Computed values

CuAu-ordered CuGaS₂ / rVV10 / atomic volume 19.5 Å3/atom [lab value: CuGaS2 (I-42d): volume 18.75 Å³/atom (diffraction)]
monoclinic Sr₂SbAs₅ [Cm] / SevenNet-l3i5 (machine-learned potential) / atomic volume 27.7 Å3/atom
trigonal Al₂P [P-3m1] / GGA-PBEsol / atomic volume 16.6 Å3/atom
orthorhombic SrNiAgSi₂ [F222] / HSE / atomic volume 18.2 Å3/atom
tetragonal CdO [I4/m], +1.2% strain applied along the [100] axis / PET-OMAD-S (machine-learned potential) / atomic volume 19.2 Å3/atom [lab value: unstrained CdO (Fm-3m): volume 12.95 Å³/atom (diffraction)]
orthorhombic W₂AgRh [Pmm2] / mBEEF / atomic volume 14.9 Å3/atom
monoclinic AlAsO₄ [P2₁] / GGA-PBEsol / atomic volume 16.7 Å3/atom [lab value: AlAsO4 (P3121): volume 13.68 Å³/atom (diffraction)]
InGa2B2Sb5 [R3m] / GGA-PBEsol / atomic volume 25.1 Å3/atom